InGaAs2 [I-42d]
functional: HSE06
theoretical lowest direct band-gap energy E_dir: 0.745 eV
observed: Ga0.5In0.5As (alloy, F-43m): band gap = 0.72 eV (polycrystal, 300 K, direct, n = 5e16 to 2.5e18 cm-3, photoconductivity)

Cs2Tl3Cl5 [C2/m]
functional: HSE06
theoretical lowest direct band-gap energy E_dir: 3.961 eV

(100)-oriented Zn2NBr surface [Pna21], 6.2 Å thin film
functional: HSE06
theoretical lowest direct band-gap energy E_dir: 3.338 eV
observed: bulk Zn2NBr (Pna21): band gap = 3.28 eV

SnF3 [Fm-3m], (001) surface, 8.7 Å film
functional: GLLB-SC
theoretical lowest direct band-gap energy E_dir: 6.244 eV

indium oxide (In2O3) [C2/m], (001)-oriented surface, 19.8 Å thin film
functional: HSE06@PBE
theoretical lowest direct band-gap energy E_dir: 2.345 eV
observed: bulk In2O3 (bixbyite, Ia-3): band gap = 2.93 eV

(11-20)-oriented CsLiTlBi surface [R3m], 7.3 Å thin film
functional: HSE12
theoretical lowest direct band-gap energy E_dir: 1.031 eV

(100)-oriented BiInSe3 surface [Pnma], 9.8 Å thin film
functional: r2SCAN
theoretical lowest direct band-gap energy E_dir: 1.244 eV

(001)-oriented HgP2 surface [P43212], 9.8 Å thin film
functional: HSE06
theoretical lowest direct band-gap energy E_dir: 2.022 eV

(110)-oriented Ca2Ni3O8 surface [C2/m], 5.0 Å thin film
functional: LDA
remark: doubtful: the gap is so narrow that the bands may be crossed or inverted
theoretical lowest direct band-gap energy E_dir: 0.083 eV

Ga2TeSe [Pnma]
functional: HSE06+D3
theoretical lowest direct band-gap energy E_dir: 1.388 eV
hole conductivity effective mass (directional harmonic mean): 0.320 m₀
observed: GaTe0.5Se0.5 (alloy, monoclinic, C2/m): band gap = 1.8 eV (nanostructure, photoluminescence)

W2SeTe3 [Cm]
functional: HSEsol
theoretical lowest direct band-gap energy E_dir: 1.401 eV

(100)-oriented Cd4HgSeTe4 surface [Imm2], 9.1 Å thin film
functional: HSEsol
theoretical lowest direct band-gap energy E_dir: 1.884 eV